Simulation summary

We ran DFT (r2SCAN) on SnSiGe₂O₈ [P1̄] (remark: doubtful: it includes the strain energy of another functional's geometry) and found that its formation enthalpy is -2.1 eV per atom. We ran SevenNet-l3i5 (machine-learned potential) on thortveitite (scandium pyrosilicate) [C2/m] (-1% (001) biaxial strain) and found that its mean atomic volume is 12 A^3/atom. Experimentally, unstrained Sc2Si2O7 (C2/m) has a volume of 11.47 Å³/atom (diffraction). When Si₂CGe [R3m] is calculated with DFT (r2SCAN), the formation enthalpy is 0.4 eV per atom. We ran DFT (PBE) on nickeline (NiAs) [P63/mmc] (-2% biaxial strain in the (0001) plane) (remark: without LO-TO splitting) and found that its highest Γ-point phonon frequency is 265 cm⁻¹. We ran DFT (PBEsol) on LiTaRu₂ [Fm3̄m] and found that its D(E) averaged from about 0.2 eV below to about 0.2 eV above EF is 0.820 states/eV per atom and its Fermi velocity averaged over the Fermi surface is 3.956 10⁵ m/s. When a sheet of Cu2WS4 is calculated with hybrid DFT (HSE06), the valence band maximum below the vacuum level is 6.5 eV. We ran revTPSS on Li₂Au₃Cl₆ [C2/m] (external pressure of 3 GPa) (remark: doubtful) and found that its D(E) averaged from about 0.4 eV below to about 0.4 eV above EF is 0.338 states/eV per atom. We ran DFT (PBEsol) on Ga₃PAs₂ [Cc] and found that its reciprocal of the direction-averaged inverse hole effective mass is 0.122 m_e.